{"formula": "CoFe2Ni", "sg": "P2/m", "case": "-2.4% biaxial strain in the (100) plane", "xc": "PBE", "lattice constant a [Å]": 2.483, "lattice constant b [Å]": 3.889, "lattice constant c [Å]": 4.628, "density [g/cm³]": 8.632, "mean distance to the nearest neighbour [Å]": 2.388, "shortest distance from Co to its first shell of neighbours [Å]": 2.381}
{"formula": "Pb2LaNbO6", "sg": "Fm-3m", "xc": "PBE", "hole mass (harmonic mean over directions) [m_e]": 0.556}
{"formula": "HfO6Pb2Sn", "sg": "I4mm", "xc": "AM05", "volume [Å³ per atom]": 14.1}
{"formula": "O4PdV2", "sg": "Imma", "xc": "PBE+U", "largest spin moment on one atom [μB]": 1.950}
{"formula": "ordered Sn0.5Ge0.5", "sg": "Imm2", "case": "-2% uniaxial strain along [010]", "xc": "r2SCAN", "longest distance from Ge to its first shell of neighbours [Å]": 2.650, "mean transverse strain [%]": 0.470}
{"formula": "Ta2NbN3", "sg": "P-62m", "xc": "PBE+rVV10L", "density of states within about 0.2 eV of the Fermi level [states/eV per atom]": 0.126}
{"formula": "As2HgO6", "sg": "P-31m", "xc": "PBE", "volume [Å³ per atom]": 12.2, "measured": "volume 11.28 Å³/atom (293 K, diffraction)"}
{"formula": "HfO4S4V3", "sg": "Cmmm", "xc": "PBE", "net moment [μB per atom]": 0.25}
{"formula": "β-disodium disulfide", "sg": "P6_3/mmc", "case": "-3% biaxial strain in the (11-20) plane", "xc": "PBE+D3", "remark": "doubtful", "hole mass (harmonic mean over directions) [m_e]": 0.889}
{"formula": "AgCl8CuSc2", "sg": "P-4", "xc": "HSEsol", "calculated band gap [eV]": 3.91}
{"formula": "Cd2HgS3", "sg": "I-4m2", "case": "+2% biaxial strain in the (001) plane", "xc": "r2SCAN", "volume [Å³ per atom]": 25.9}
{"formula": "ordered Mo0.75W0.25S2", "case": "2D sheet, +0.8% biaxial strain in its plane", "xc": "HSE06@PBE", "calculated band gap [eV]": 2.07}